Calculated properties

SevenNet-l3i5 (machine-learned potential) gives tetragonal PdS (-1.2% uniaxial strain along [100]) a volume of 18 Å³/atom. In the lab, unstrained PdS (P42/m) shows a volume of 17.08 Å³/atom (diffraction).
LDA gives tetragonal Sc$_{3}$CuO in P4/mbm, no. 127 a lowest optical phonon at the zone centre (negative if imaginary) of 93.95 cm⁻¹.
r2SCAN gives tetragonal Ni$_{9}$ZnAs$_{2}$ in P4/mmm, no. 123 an elastic constant C33 of 274.9 GPa, an elastic constant C44 of 102.1 GPa, a Poisson's ratio (Hill average) of 0.323, a longitudinal speed of sound in a polycrystal of 5.798 km/s, a transverse speed of sound in a polycrystal of 2.962 km/s and an elastic Debye temperature of 443.0 K.
LDA predicts that tetragonal Sc$_{4}$In$_{3}$N$_{7}$ in I4/mmm, no. 139 (at 3 GPa) has a calculated smallest direct gap of 0.476 eV.
PET-OMat-S (machine-learned potential) gives AgZnAs in P63mc a lowest optical phonon at the zone centre (negative if imaginary) of 32.18 cm⁻¹.
r2SCAN gives Ti2W3 in R-3m a density of states within about 0.2 eV of the Fermi level of 1.071 states/eV per atom.
r2SCAN predicts that tetragonal Ti$_{4}$CoIr$_{8}$Al$_{3}$ in P4/mmm, no. 123 (at 8 GPa) has a density of states within about 0.4 eV of the Fermi level of 0.577 states/eV per atom, a spin polarisation near the Fermi level of -14.91 % and a largest spin moment on one atom of 2.211 μB.
MS-B86bl gives trigonal BaOsGeO$_{6}$ in P312, no. 149 (remark: doubtful: the gap is so narrow that the bands may be crossed or inverted) a calculated smallest direct gap of 0.235 eV.